DFT results

r²SCAN run on Ca3P2 in Pnma finished: volume = 25.1 Å³/atom
r²SCAN run on MnAl₃Ge in P2₁, monoclinic finished: volume = 15.0 Å³/atom
r²SCAN run on Sr2PbSn in Amm2 finished: volume = 35.7 Å³/atom
r²SCAN run on Nb₅Si₂ in C2/c, monoclinic finished: volume = 17.1 Å³/atom
r2SCAN+U+rVV10 run on BiFe3O6 in P21/c finished: volume = 11.4 Å³/atom
r²SCAN run on SrMo₂O₆ in P1, triclinic finished: volume = 13.4 Å³/atom
r²SCAN run on GaSi₃ in Cmce, orthorhombic finished: volume = 20.2 Å³/atom
r2SCAN+rVV10 run on GaSnTaS₅ in P-1, triclinic finished: volume = 22.4 Å³/atom
r²SCAN run on Co₂TiGa in I4/mmm, tetragonal finished: volume = 12.3 Å³/atom; vs experiment: Co2TiGa (Fm-3m): volume 12.47 Å³/atom (diffraction)
r2SCAN+U run on BiWO₄ in P2/c, monoclinic finished: volume = 13.2 Å³/atom
r²SCAN run on MgBe₂H₆ in P2₁/c, monoclinic finished: volume = 9.8 Å³/atom
r²SCAN run on Nb2V5BeSiB4 in P4/mcc finished: volume = 11.0 Å³/atom
r2SCAN+rVV10 run on ordered ZnSnAs₁.₅P₀.₅ in Fmm2, orthorhombic finished: volume = 24.2 Å³/atom
r2SCAN+rVV10 run on Sc3Se5 in P-1 finished: volume = 24.0 Å³/atom
r2SCAN+rVV10 run on HgGe₂Bi₂ in C2/m, monoclinic finished: volume = 29.2 Å³/atom
r²SCAN run on CaCdTe₂ in P-42₁m, tetragonal finished: volume = 32.3 Å³/atom